Computed values

r2SCAN gives InCuAu2 (P4/mmm) an electronic DOS in a window of about ±0.2 eV centered on the Fermi energy of 0.273 states/eV per atom and an avg. Fermi velocity vF of 12.29 10⁵ m/s.

HSE06 gives pyrite-type MgO2 a calculated smallest valence-to-conduction band gap at the same k-point of 6.647 eV. Measurements on MgO2 (Pa-3) find an optical gap of 4.41 eV (nanostructure, UV-Vis absorption).

PET-OMAD-S (machine-learned potential) gives Ga12Hf (Fm-3m) (remark: without LO-TO splitting) a highest-frequency Γ mode without LO–TO splitting of 316 cm⁻¹.

r2SCAN gives Sn3Ni3In (Cm) an enthalpy of formation of -0.2 eV atom⁻¹.

PET-OMat-S (machine-learned potential) gives Hg2Cd2SSe2Te (Amm2) a GH of 13.74 GPa, an E_VRH of 37.09 GPa, a VRH Poisson's ratio of 0.349, an aggregate compressional wave velocity VP of 3.062 km/s, a polycrystalline shear wave velocity of 1.473 km/s and an elastic-constant Debye temperature TD of 157.1 K.

LDA gives CoRhCl6 (R-3) (at 12 GPa) a magnetic moment of 0.0 Bohr magnetons per atom.

PBEsol gives MnSrSeO6 (P312) a C33 of 140.8 GPa, a C44 of 46.87 GPa, a largest atomic spin magnetic moment of 2.615 Bohr magnetons, an E_MCA (positive: easy axis, negative: easy plane) of 0.010 meV/atom, a magneto-crystalline anisotropy energy (MAE) per volume (positive values favour an easy axis) of 0.122 MJ/m³ and an orbital magnetic moment of the most magnetic element of -0.020 Bohr magnetons.

PBEsol gives AgCo4Ir (P3m1) an enthalpy of formation of 0.2 eV atom⁻¹.

SevenNet-l3i5 (machine-learned potential) predicts that Mn3V3Sb2 (R32) has an enthalpy of formation of -0.1 eV atom⁻¹.

PBEsol gives Ti6ZnSn (P4/mmm) (-1.5% biaxial strain in the (001) plane) an E(ε) − E(0) of 4.197 meV/atom and a half-trace of the in-plane stress tensor (compression negative) of -2.566 GPa.

r2SCAN predicts that PdNi2SnIn6 (Pm) has a Sn-site bond length averaged over the 11 nearest neighbours of 3.110 angstrom.

PBEsol+SOC gives D03 GaFe3 a magnetic moment of 1.5 Bohr magnetons per atom.

MACE-MPA-0 (machine-learned potential) gives Pr2O2Te (P-3m1) a volume of 22 Å^3/atom. Experiment gives Pr2O2Te (I4/mmm) a volume of 21.16 Å³/atom (diffraction).

PBEsol gives Mn2SeTe (Pmmn) (+1% biaxial strain in the (001) plane) (remark: not the ground state) a magnetic moment of 2.1 Bohr magnetons per atom.

r2SCAN predicts that Co3AgRu3 (R3m) (on the lattice of Ru3CuCo3) has an electronic DOS in a window of about ±0.2 eV centered on the Fermi energy of 1.039 states/eV per atom, a near-EF spin polarization of -6.37 % and a largest atomic spin magnetic moment of 2.010 Bohr magnetons.

HSE12 predicts that C4H5N3O2 (P1) (at 3 GPa) has a calculated smallest valence-to-conduction band gap at the same k-point of 3.413 eV.